First-principles data

PBE+U run on Co3As4O6F6 (I-43m) finished: total magnetic moment per atom = 0.16 μ_B/atom
PBE+U run on Co1 O9 Se3 Sr2 (P-1, triclinic) finished: unit-cell edge length a = 7.483 Å, lattice parameter b = 7.778 Å, lattice constant c = 8.862 Å [measured: a = 7.326, b = 7.605, c = 8.734 Å (single crystal, single-crystal X-ray diffraction, on the paper's own axes)]